Computed values

Compound & Space group & System & Theory & Ionization energy [eV] & experiment \\
\hline
γ′-GaSe & R$\bar{3}$m & atomically thin sheet, layer number N = 1 & r²SCAN+D3(BJ) & 6.0 & GaSe (P-6m2): ionisation energy = 5.4 eV (ultraviolet photoemission in ultrahigh vacuum) \\
Cs2AgNbS4 & Fddd & (010) surface, 10.6 Å film & GGA-PBEsol & 4.7 & - \\
NaICl2 & P63/mmc & (10-10) surface, 11.4 Å film & LAK & 6.3 & - \\
BeHgS$_2$ & Pna2$_1$ & (100) surface, 6.4 Å thin film & r²SCAN & 6.4 & - \\
MgSiPAs & Cc & (010) surface, 12.4 Å thin film & GGA-PBEsol & 5.3 & - \\
CoSb$_2$O$_3$Br$_2$ & - & atomically thin sheet & GGA-PBEsol & 4.9 & - \\
Ca$_2$HfO$_4$ & Pbam & (100) surface, 5.7 Å thin film & vdW-DF-C09 & 4.9 & - \\
CaO$_2$ & C2/c & (010) surface, 3.5 Å thin film & r²SCAN & 5.5 & - \\
ordered Ba$_{0.25}$Sr$_{0.75}$S & P4/mmm & (110) surface, 9.1 Å thin film & HSE & 4.9 & - \\
AgZnGaTe$_3$ & Cm & (010) surface, 8.7 Å thin film & HSE12 & 5.8 & - \\
NaRhS2 & P-3m1 & (10-10) surface, 9.3 Å film & WC & 4.7 & - \\
δ-phase Y$_4$Zr$_3$O$_{12}$ & - & (10$\bar{1}$1) surface, 9.6 Å thin film & GGA-PBEsol & 5.4 & - \\